orthorhombic Zn2MgO3 (space group Cmc2_1, No. 36) by G0W0 with spin-orbit coupling -> calculated bandgap 4.09 eV; vs observed: Zn2MgO3 (alloy, P63mc): band gap 3.99 eV (film, optical transmission)